Computed values

Compound; Symmetry; Method; Result; observed
MoPO5; C2/c; N12; volume 13 Å³ per atom; MoPO5 (Cc): volume 12.23 Å³/atom (300 K, diffraction)
Ca3SnF2; Cmcm; r2SCAN; volume 23 Å³ per atom; -
RhTa2Te6; C2/m; optB86b-vdW; density of states within about 0.2 eV of the Fermi level 0.547 states/eV per atom; -
C4H6O2; P21/c; evGW0@r2SCAN; calculated smallest direct gap 9.303 eV; -